formula  space group  case  functional  result  lab value
BaDy2S4  Pnma  -  hybrid DFT (HSE06)  volume 25.6 Å^3/atom  -
KScS2  R-3m  -  r2SCAN+rVV10  incompressibility 56 GPa  -
NaMgBO3  C2/c  -  r2SCAN+rVV10  ΔE_f -2.66 eV atom⁻¹  -
As2Te2Se  R-3m  temperature: 600, carriers: holes, doping: 19  strained cells' stresses (r2SCAN+D4)  AMSET input longitudinal modulus 62 GPa  -
ZrSnSe4  P-3m1  -  HSE06 with spin-orbit coupling  valley splitting at the valence band maximum (HSE06) 0.000 meV; Rashba character of the spin texture around the conduction band minimum in HSE06 0.00 %; proportion of Rashba-type spin texture at the VB edge calculated with HSE06 0.00 %  -
BaPd2As2  I4/mmm  -  Meep, on r2SCAN+rVV10  contrast of the reticle's dense line/space pattern 97.3 %; mask-induced best-focus difference between two pitches 6.3 nm  -
Sr(N3)2 (strontium azide)  Fddd  -  an independent-particle absorption spectrum (r2SCAN, shifted to HSE06's gap)  computed absorption onset relative to the band gap 0.38 eV; optical birefringence at 589 nm 0.661; n at 589 nm 1.89  -
GdIrSi3  I4mm  -  DFT (r2SCAN)  volume 17.2 Å^3/atom  -
La2Mn3IrSi4  P-4m2  -  DFT (r2SCAN)  modulus of rigidity (G) 69 GPa; Young modulus 168 GPa  -
zincblende zinc oxide  -  -  DFT (r2SCAN)  volume 11.8 Å^3/atom  ZnO (P63mc): volume 11.90 Å³/atom (298 K, diffraction)
Li4YP2  R-3m  -  r2SCAN+D4  modulus of rigidity (G) 54 GPa; Young modulus 124 GPa  -
MgSb2O6 (magnesium antimonate)  P42/mnm  (110) facet  DFT (r2SCAN)  E_surf 1.40 J/m²  -